DFT results

* Pb3MnBr6Cl2 in #12: DFT-HSE06 calculated direct band gap 3.81 eV, calculated E_g (with SOC) 3.00 eV
* Rb3ErY2Se6 (rubidium erbium yttrium selenide) in #12: DFT-HSE06 (remark: 4f levels left out) calculated direct band gap 3.28 eV
* BaSrGeSe4 in #11: DFT-HSE06 calculated direct band gap 2.49 eV, calculated E_g (with SOC) 2.41 eV
* BeTe in R-3m: r2SCAN+rVV10 calculated direct band gap 3.10 eV, calculated E_g (with SOC) 1.88 eV; vs lab value: BeTe (zinc blende, F-43m): smallest direct gap 4.1 eV (300 K, optical reflection); BeTe (zincblende, F-43m): band gap 2.7 eV
* Nb3TeBr4Cl3 in P3m1: DFT-HSE06 calculated direct band gap 1.59 eV, calculated E_g (with SOC) 1.58 eV, calculated direct band gap with SOC 1.58 eV
* AmO2(IO3)2 in #14: DFT-HSE06 calculated direct band gap 2.99 eV
* Ba2CaCuMn2F14 in C2/c: DFT-HSE06 calculated direct band gap 3.87 eV
* silver orthovanadate in #31: DFT-HSE06 calculated direct band gap 2.26 eV, calculated E_g (with SOC) 2.23 eV
* gallium(II) sulfide in #58: DFT-HSE06 calculated direct band gap 2.92 eV, calculated E_g (with SOC) 2.64 eV; vs lab value: GaS (P63/mmc): smallest direct gap 2.92 eV (modulated reflectance at room temperature); GaS (hexagonal, P63/mmc): band gap 2.59 eV (indirect)
* vanadium oxytrifluoride in #19: DFT-HSE06 calculated direct band gap 4.94 eV, calculated E_g (with SOC) 4.91 eV
* Eu2GeMoO8 in #82: DFT-r2SCAN calculated direct band gap 0.43 eV
* thallium(I) sulfide in #157: DFT-HSE06 calculated direct band gap 1.60 eV, calculated E_g (with SOC) 1.22 eV, calculated direct band gap with SOC 1.45 eV; vs lab value: Tl2S (R-3): band gap 1.2 eV
* Ca2Sn in Pnma: DFT-HSE06 calculated direct band gap 0.39 eV, calculated E_g (with SOC) 0.37 eV, calculated direct band gap with SOC 0.37 eV; vs lab value: band gap 0.9 eV (PbCl2 type), band gap 0.9 eV (298 K, from conductivity slope or optical absorption edge, not stated which)
* MgFe(SeO4)2 in #119: DFT-HSE06 calculated direct band gap 2.61 eV
* CsBiCo2Br8 (cesium bismuth cobalt bromide) in #148: DFT-HSE06 calculated direct band gap 3.42 eV, calculated E_g (with SOC) 2.83 eV
* Ba2ZnAlF9 (barium zinc aluminum fluoride) in #62: DFT-r2SCAN calculated direct band gap 6.71 eV
* Ca2GeSe4 in #40: r2SCAN+rVV10 calculated direct band gap 1.94 eV
* Cu3O2(PO4) in #36: DFT-HSE06 calculated direct band gap 2.66 eV
* Li4CoCrO6 (lithium cobalt chromium oxide) in #5: DFT-HSE06 calculated direct band gap 2.36 eV
* CaUGe2O7 in #5: r2SCAN+U calculated direct band gap 2.05 eV, calculated E_g (with SOC) 1.76 eV
* K3CaMg2H9 (potassium calcium magnesium hydride) in #164: DFT-HSE06 calculated direct band gap 4.35 eV, calculated E_g (with SOC) 4.33 eV
* LiGeN in #186: DFT-HSE06 calculated direct band gap 3.15 eV, calculated E_g (with SOC) 2.21 eV
* C5H12ClNO in P21/c: DFT-HSE06 calculated direct band gap 7.51 eV, calculated E_g (with SOC) 7.37 eV
* SrSF in C2/m: DFT-HSE06 calculated direct band gap 3.98 eV, calculated E_g (with SOC) 3.93 eV
* LiZrRhGe (lithium zirconium rhodium germanide) in #216: DFT-HSE06 calculated direct band gap 2.58 eV, calculated E_g (with SOC) 2.07 eV
* NaSrBiSe3 in P21/m: r2SCAN+rVV10 calculated direct band gap 2.03 eV, calculated E_g (with SOC) 1.38 eV
* RbAcSe2 (rubidium actinium selenide) in #166: DFT-HSE06 calculated direct band gap 3.52 eV, calculated E_g (with SOC) 3.11 eV, calculated direct band gap with SOC 3.31 eV
* double perovskite La2NiPtO6: DFT-HSE06 calculated direct band gap 3.55 eV, calculated E_g (with SOC) 3.37 eV
* In2GaNpBr6 (indium gallium neptunium bromide) in #146: DFT-HSE06 calculated direct band gap 3.35 eV
* C19H12N2O2 in #20: r2SCAN+rVV10 calculated direct band gap 2.89 eV
* LaBiCu2O2S2 in #99: DFT-HSE06 calculated direct band gap 1.44 eV, calculated E_g (with SOC) 1.15 eV, calculated direct band gap with SOC 1.18 eV
* Ba2CaAg2CuF14 in #15: DFT-HSE06 calculated direct band gap 0.90 eV